Formula; Space group; System; experiment; Functional; Result
Ti6Ga5O16; R-3m, no. 166; -; -; r²SCAN; volume 12.4 Å³ per atom
ditantalum silicide(1 1 2) surface; I4/mcm, no. 140; -; -; r²SCAN; work function 4.08 eV
Pd10NiBi5Te7; Cm, no. 8; -; -; r²SCAN; bulk modulus 92 GPa
MnNi31O32; Immm, no. 71; -; -; r2SCAN+U; energy of formation -1.25 eV per atom
Bi2SbTe3; P-3m1, no. 164; -; -; r2SCAN+D4; bulk modulus 29 GPa
Zr2Lu3CsN6; P-3m1, no. 164; -; -; r²SCAN; energy of formation -1.76 eV per atom
Ga5NaS8; P-4, no. 81; -; -; HSE06; "theoretical least direct gap 2.69 eV; theoretical band gap with spin-orbit coupling 2.67 eV"
In2Ba2Se5; Pna21, no. 33; -; In2Ba2Se5 (Pbca): volume 30.57 Å³/atom (diffraction); r2SCAN+rVV10; volume 31.9 Å³ per atom
calcium scandate(1 0 0) surface; Fd-3m, no. 227; -; -; PBEsol; ionization potential 5.22 eV
Ba2InNbO6; Fm-3m; -; -; HSE06; volume 14.2 Å³ per atom
B8SbAs7; F-43m, no. 216; H interstitial (H_i); -; the study of a defect (r2SCAN, against HSE06's band edges); defect's formation energy in mid-gap, under the growth that favours it 2.74 eV
TaBa3NaO6; R-3c, no. 167; -; -; an estimate of Ce³⁺'s light (r2SCAN+U ΔSCF and a learned potential's force constants); "estimated Stokes shift of Ce³⁺ 0.37 eV; estimated width of each of Ce³⁺'s two emission bands at 300 K 244 meV"
Sc5Se6S2; P21, no. 4; -; -; r²SCAN; bulk modulus 46 GPa
Sn3Ta2Zr3; P63/mcm, no. 193; -; -; r²SCAN; "energy above competing phases 41 meV/atom; states at Fermi level 0.64 per eV per atom"
BaMgSiO4; P63; -; -; HSE06; theoretical band gap 5.90 eV
Cu6LiO8(1 1 1) surface; Fm-3m, no. 225; slab: large; -; r²SCAN; adsorption energy of F by r2SCAN 0.29 eV
aluminum tantalate(1 1 -1) surface; P2/c, no. 13; -; -; r²SCAN; ionization potential 7.33 eV
MoAl3O6(01-18) surface; R32, no. 155; -; -; r2SCAN+U; surface energy 1.75 J/m²
MoVZn2LiO8; R3, no. 146; -; -; r²SCAN; density 3.55 g/cm³
silver tellurate; Pbcn, no. 60; -; -; r²SCAN; "density 6.95 g/cm³; cohesive energy 3.43 eV/atom; states at Fermi level 0.018 per eV per atom"
AlIn2Sb3; I-4m2, no. 119; -; -; G0W0@r2SCAN (with r2SCAN's spin-orbit coupling added); "theoretical least direct gap by G0W0 with spin-orbit coupling 0.75 eV; theoretical excess of the least direct gap over the band gap by G0W0 with spin-orbit coupling 0.00 eV"
RhScTe; P63mc, no. 186; -; -; r²SCAN; theoretical band gap 0.05 eV
barium hexaboride; Pm-3m, no. 221; -; -; r2SCAN+rVV10; bulk modulus 152 GPa
NaTl2Sr(BO3)3; R3; -; -; r²SCAN; theoretical band gap 1.33 eV